DFT results

Cs2CrF4 (I4/mmm)
functional: DFT-HSE06
remark: not the ground state
volume: 20.3 A^3/atom

MnPd4In5 (P4/mmm)
functional: DFT-PBEsol
volume: 17.1 A^3/atom

C₁₀H₈N₂S (#2), under 3 GPa
functional: r²SCAN+D3(BJ)-ATM
volume: 8.7 A^3/atom
measured: C10H8N2S (P-1) at ambient pressure: volume = 10.49 Å³/atom (120 K, diffraction)

ordered ZrSe₀.₂₅S₁.₂₅Te₀.₅ (#1)
functional: r²SCAN+D3(BJ)
volume: 25.5 A^3/atom